Simulation summary

At the HSE06 level, Li3AsSSe3 (space group Cc) shows a calculated energy gap of 0.00 eV.
At the optB86b-vdW level, AlZnNi4Ti2 (space group P-3m1) shows a calculated energy gap of 0.00 eV.
According to HSE06, Mg2YAsO6 (space group R3) (R3 order with 23% unlike pairs) has a calculated energy gap of 5.70 eV.
At the HSE06 level, Sn4SSe3 (space group C2/m) (-0.8% uniaxial strain along [001]) shows a calculated energy gap of 0.00 eV. Measurements on unstrained Sn4SSe3 (alloy, Pnma) find a band gap of 0.99 eV (77 K).
At the PBEsol level, Ga2Ti6N (space group Fm-3m) shows a calculated energy gap of 0.00 eV.
According to HSE06, Ir4MnLu2As3 (space group P-4m2) (with the lattice vectors of La2MnIr4As3) has a calculated energy gap of 0.00 eV.
At the HSE06 level, Al2Ge3 (space group Fmmm) shows a calculated energy gap of 0.00 eV.
According to r²SCAN, GaAlCa2N2 (space group P4mm) (with the lattice vectors of Ca2InGaN2) has a calculated energy gap of 0.00 eV.